Simulation summary

Cu₂As₂O₇ [C2/c, No. 15] / r2SCAN (remark: not the ground state) / largest spin moment on one atom 0.729 μB
zinc manganese tin oxide (ZnMn₂SnO₆) [R3, No. 146] / optB88-vdW+U / largest spin moment on one atom 4.446 μB
Cs₂MoOCl₅(1 0 0) [I4mm, No. 107], 14.3 Å thick layer / HSE06 / largest spin moment on one atom 0.484 μB
NiTa2O6 [P42/mnm], (100) surface, 7.1 Å film / r²SCAN+rVV10 / largest spin moment on one atom 1.684 μB
wolframite-type NiMoO₄ / r²SCAN50 / largest spin moment on one atom 1.803 μB [measured: NiMoO4 (C2/m): ordered moment = 1.45 μB (for Ni, 1.5 K, neutron powder diffraction)]
neodymium telluride (NdTe₃) [Cmcm, No. 63], nanosheet, 1 ML / rVV10 / largest spin moment on one atom 3.148 μB
lithium neptunium oxide (Li₄NpO₅) [I4/m, No. 87] / r2SCAN / largest spin moment on one atom 1.241 μB
H₄MnAs₃NS₆ [R3, No. 146] / PBEsol / largest spin moment on one atom 4.164 μB
rubidium potassium manganese fluoride (RbKMnF₆) [F4̄3m, No. 216] / r2SCAN / largest spin moment on one atom 2.573 μB
potassium chromium hydride (K₃CrH₆) [Fm3̄m, No. 225], (1 1 0) surface, 11.9 Å thick layer / HLE16 / largest spin moment on one atom 3.510 μB
gadolinium bismuth oxide (GdBiO₃) [Cm, No. 8] / r2SCAN / largest spin moment on one atom 6.906 μB
potassium vanadium bromide (K₂VBr₆), thin (111)-oriented layer, thickness ≈ 12 Å, indices referred to the ordered cell, Cs substituted for the outermost K / HSE12s / largest spin moment on one atom 1.102 μB
nickel niobium oxide (NiNbO₄) [C2/m, No. 12], (0 0 1) surface, 6.1 Å thick layer / r2SCAN / largest spin moment on one atom 0.973 μB
palladium iron chloride (PdFeCl₄) [I4̄, No. 82] / PBEsol / largest spin moment on one atom 3.402 μB
silver chromium telluride (AgCrTe₂) [R3̄m, No. 166] / MS1 / largest spin moment on one atom 3.096 μB
ErSeO₃Cl(0 1 0) [Pnma, No. 62], 3.5 Å thick layer / HSE06 / largest spin moment on one atom 2.950 μB